Cu₃Nb₂O₈ (copper niobium oxide) (space group P-1), Ru-for-Cu substitution (site 1 of 2), 1/6 substitution by r2SCAN+D3(BJ) (remark: not the ground state) -> computed widest DOS gap near the Fermi level EF 0.715 eV, computed energy gap between occupied and unoccupied states 0.000 eV [lab value: Cu3Nb2O8 (P-1): band gap 2.5 eV (film, 145 nm, 295 K, UV-vis absorption edge)]
Mg2Au4AgAl (space group R-3m) by WC -> computed energy gap 0.0 eV
Cd2SnSiO6 (space group R3), neutral Cd-on-Sn antisite, 40-atom cell by GW (G0W0 from r2SCAN) -> computed energy gap between occupied and unoccupied states 1.500 eV
full-Heusler Co₂FeGe, Bi-for-Co substitution, 1/16 substitution by GAM -> density of states N(E) averaged over approximately EF ± 0.4 eV 0.758 states/eV per atom, spin polarisation near the Fermi level -59.65 %, M_tot per cell 46 Bohr magnetons, highest spin magnetic moment among all atomic sites 3.048 Bohr magnetons
ZrTi₂Te₆ (zirconium titanium telluride) (space group P-31m) by DFT (LDA) -> density of states N(E) averaged over approximately EF ± 0.4 eV 0.515 states/eV per atom
RbRuF₆ (rubidium hexafluororuthenate(V)) (space group R-3m), (11-20) face, slab thickness = 11.7 Å by r2SCAN+D3(BJ)-ATM (remark: doubtful: it includes the strain energy of another functional's geometry) -> surface energy per unit area 0.2 J/m2
Sb2SSe2 (space group R-3m), sheet, 1 layer by DFT (LDA) -> cleaving energy 0.3 J/m2
rhombohedral CaUO₄, neutral vacant U site, cell size N_atoms = 24 by PBEsol+SOC (remark: doubtful: the moment doesn't fit the electron count, so bands are partly filled on this k-mesh) -> M_tot per cell 5.858 Bohr magnetons, highest spin magnetic moment among all atomic sites 0.878 Bohr magnetons, largest absolute orbital contribution to an atom's magnetic moment 0.018 Bohr magnetons
Ga₂InPSb₂(0 1 0) surface (space group Cm), slab thickness = 6.4 Å by hybrid DFT (HSE06) -> ionization energy 5.1 eV
Hf-Zr-Ni compound Hf₂ZrNi (space group P4/mmm), Au-for-Ni substitution, 1/8 substitution by DFT (r2SCAN) -> density of states N(E) averaged over approximately EF ± 0.4 eV 0.918 states/eV per atom
Al₂Ga₃N₂As₃ (space group Cm), neutral vacant Ga site (site 3 of 3), vs. pure elements, 40 atoms/cell by hybrid DFT (HSE06) (remark: doubtful: it includes the strain energy of another functional's geometry) -> energy of formation 2.3 eV
Sn₂GeZnO₄ (space group Pm) by DFT (LDA) -> heat of formation -1.4 eV per atom
TiRhAs (space group P-62m), (10-10) surface, 22.3 Å film by hybrid DFT (HSE06) -> density of states N(E) averaged over approximately EF ± 0.2 eV 0.351 states/eV per atom
Ta-Nb-Mo-Al compound TaNbMoAl₉ (space group Fmm2), neutral vacant Al site (next to 8 Al, 2 Mo and 2 Ta), vs. pure elements, 36 atoms/cell by SOGGA (remark: doubtful: it includes the strain energy of another functional's geometry) -> energy of formation 1.6 eV
Hf3ZrS2Se6 (space group P1), neutral Hf vacancy (next to 2 S and 4 Se), 36-atom cell, from the pure elements by rVV10 (remark: doubtful: it relaxed to a cell whose proportions differ from the given one's by over 8%) -> energy of formation 6.5 eV
ZnHg₂STe₂(1 0 0) surface (space group I-4m2), slab thickness = 10.9 Å by DFT-PBEsol -> surface energy per unit area 0.2 J/m2
In2Te5(II) (space group C2/c), sheet, 2 layers by r2SCAN+D3(BJ) (remark: doubtful: the cells may differ in a second way, such as a distortion that only some of them made, so their differences needn't come from the stated change) -> hole effective mass (harmonic mean over directions) 0.638 m₀
Ga₃AlCu₄Ag₄Ti₄ (space group P-43m) by DFT (LDA) -> density of states N(E) averaged over approximately EF ± 0.4 eV 0.605 states/eV per atom
alpha-CaB₂H₈ (space group Fddd), neutral vacant H site (site 1 of 2), cell size N_atoms = 44 by hybrid DFT (HSE06) -> computed widest DOS gap near the Fermi level EF 2.930 eV, computed energy gap between occupied and unoccupied states 2.582 eV, M_tot per cell 1 Bohr magnetons
ScTi4Ir5 (space group P4/mmm) by DFT (r2SCAN) -> computed energy gap 0.0 eV
AuGaTe3 (space group P-1), (010) surface, 12.8 Å film by DFT (r2SCAN) -> electron affinity (EA) 4.6 eV
CaMoO₄ (calcium molybdate) (space group C2/c), Ge-for-Mo substitution, 1/4 substitution by hybrid DFT (HSE06) -> substitution energy E_sub 6.3 eV
Sr-Pt-Sn compound Sr₂PtSn₆ (space group P-3m1), (0001) face, slab thickness = 12.0 Å by DFT (r2SCAN) -> WF 4.3 eV
chalcopyrite zinc germanium phosphide (space group I-42d), Cd-for-Ge substitution, 1/8 substitution by hybrid DFT (HSE06) (remark: doubtful: it includes the strain energy of another functional's geometry) -> substitution energy E_sub 2.2 eV
Zr₂Sb (zirconium antimonide) (space group I4/mmm), neutral vacant Zr site (8-fold site), cell size N_atoms = 30 by hybrid DFT (HSE06) -> density of states N(E) averaged over approximately EF ± 0.4 eV 0.572 states/eV per atom
InSrClBr₂(0 1 0) surface (space group P2₁/m), slab thickness = 11.8 Å by DFT-PBEsol -> surface energy per unit area 0.2 J/m2
Pb₇SnSe₈ (lead tin selenide) (space group P-1) by DFT (r2SCAN) -> lattice constant a 4.355 Å, lattice constant b 9.739 Å, cell length c 11.53 Å
FePdSb₄ (iron palladium antimonide) (space group P2₁/c) by DFT-PBEsol -> V/N 21 Å³/atom
Hf-Rh-Au-Al compound Hf₃RhAu₂Al₃ (space group P-62m), (10-10) face, slab thickness = 17.3 Å by DFT (r2SCAN) -> surface energy per unit area 2.0 J/m2
Ru₂GeSi (space group Fm-3m) by DFT (r2SCAN) -> heat of formation -0.4 eV per atom
Be2SnSiAs4 (space group I-4), Bi substituting for As, 25% Bi by hybrid DFT (HSE06) -> computed widest DOS gap near the Fermi level EF 0.696 eV, computed energy gap between occupied and unoccupied states 0.696 eV
MgScZnIn (space group F-43m), (110) surface, 12.0 Å film by HISS -> computed energy gap 0.0 eV